At the GGA-PBE level, ordered GeS0.5Se1.5 (C2) (+1.6% uniaxial strain along [001]) (remark: without LO-TO splitting) shows an ω_max(Γ) of 345 cm-1. Experiment gives unstrained LaAlO3 (R-3c) a band gap of 5.6 eV (single crystal, optical measurement). According to GW (G₀W₀@PBEsol), cubic LaAlO3 (Pm-3m) (+3% biaxial strain in the (110) plane) has a computed smallest valence-to-conduction band gap at the same k-point of 4.661 eV. At the GGA-PBEsol level, Cr3GaB4 (Pmmm) shows an average volume per atom of 8.6 Å3/atom. At the HSE06@PBE level, ordered Sn0.5Ge0.5S2 (P2/m) (+2.25% shear strain between [010] and [001]) shows a computed bandgap energy of 1.52 eV. At the GGA-PBEsol level, SnCdS2 (P4/mmm) (on the lattice of SnGeS2) shows a N(E) within ~0.2 eV of EF of 0.190 states/eV per atom. According to GLLB-SC, ordered Cd0.25Zn0.75Te (Cm) (-1.5% biaxial strain in the (001) plane) has a direction-averaged hole mass mh (harmonic mean) of 0.221 m_0. At the PBEsol0 level, Sc5InN6 (P2/m) (-1% uniaxial strain along [010]) shows a computed bandgap energy of 2.19 eV. In the lab, unstrained Be5Pd (phase not stated) shows a density of 4.67 g/cm³ (X-ray density). According to GGA-PBE, Be5Pd (F-43m) (+0.5% biaxial strain in the (110) plane) has a calculated density of 4.644 g/cm³, an avg. NN distance rNN of 2.239 Å, a min. Be–1NN distance of 2.111 Å, a maximum first-shell Be–neighbour separation r_max of 2.606 Å and an out-of-plane strain normal to (110) of -0.183 %. At the DFT-LDA level, defect chalcopyrite cadmium gallium telluride (I-4) shows a computed smallest valence-to-conduction band gap at the same k-point of 1.128 eV. Experiment gives CdSe (F-43m) a zone-centre TO phonon of 169 cm⁻¹ (zincblende, 300 K). At the GGA-PBEsol level, zinc-blende CdSe (F-43m) (remark: without LO-TO splitting) shows an ω_max(Γ) of 167 cm-1. At the optB86b-vdW level, Ge5Si (P3m1) shows a computed bandgap energy of 0.28 eV. According to DFT-LDA, TiCo2 (Fd-3m) (on the lattice of ZrCo2) has a N(E) within ~0.2 eV of EF of 1.539 states/eV per atom and a largest atomic spin magnetic moment of 0.000 μ_B. At the PET-MAD-S 1.6 (machine-learned potential) level, rock-salt scandium bismuthide (Fm-3m) (+0.5% uniaxial strain along [111]) shows a strain energy per atom of 0.013 meV atom⁻¹ and a σ (uniaxial, tension positive) of 0.105 GPa. According to MACE-MPA-0 (machine-learned potential), Ru2CoNi2Si10 (R3m) has a C44 of 32.92 GPa, a Voigt-Reuss-Hill Poisson ratio ν_VRH of 0.426, a speed of sound (longitudinal, polycrystalline) of 6.115 km s⁻¹, a transverse acoustic velocity vT in polycrystalline form of 2.197 km s⁻¹ and a Debye temperature from elastic constants of 308.2 K. According to SevenNet-0 (machine-learned potential), HfTiSiGeO8 (I-4m2) has an average volume per atom of 11.0 Å3/atom. According to GGA-PBEsol, ordered AgGa0.5Al0.5S2 (I-4) has a lattice parameter along the a axis of 5.641 Å, a lattice constant c of 10.47 Å, a calculated density of 4.395 g/cm³, an avg. NN distance rNN of 2.328 Å, a min. Ag–1NN distance of 2.504 Å and a maximum first-shell Ag–neighbour separation r_max of 2.506 Å. According to r2SCAN+SOC, ordered TaW0.5Mo0.5C2 (Amm2) (+3% biaxial strain in the (010) plane, other dimensions held) has a N(E) within ~0.2 eV of EF of 0.606 states/eV per atom. At the r²SCAN level, CoPtCu (P3m1) (on the lattice of CoAgCu) shows a computed bandgap energy of 0.00 eV. At the GGA-PBEsol level, CsTi2P2 (I4/mmm) (on the lattice of CsMn2P2) shows a N(E) within ~0.2 eV of EF of 0.843 states/eV per atom. According to rVV10, HfSnS4 (P2/m) (remark: without LO-TO splitting) has an ω_max(Γ) of 314 cm-1. At the PET-OMAD-S (machine-learned potential) level, HfSiC2 (P63mc) (+0.5% biaxial strain in the (0001) plane) shows a strain energy per atom of 0.626 meV atom⁻¹ and a mean in-plane stress σ∥ (positive = tensile) of 1.525 GPa. At the r2SCAN+D3(BJ) level, ordered CdBeS1.5Te0.5 (P3m1) (remark: doubtful: so small a gap may close between the k-points) shows a computed bandgap energy of 0.04 eV. At the MACE-MPA-0 (machine-learned potential) level, La2AgCuSb4 (P-4m2) shows an average volume per atom of 26.2 Å3/atom. In experiments on PbI2 (R-3m), the volume is 41.84 Å³/atom (diffraction). At the DFT-LDA level, 6R-PbI2 (R-3m) shows an average volume per atom of 39.4 Å3/atom.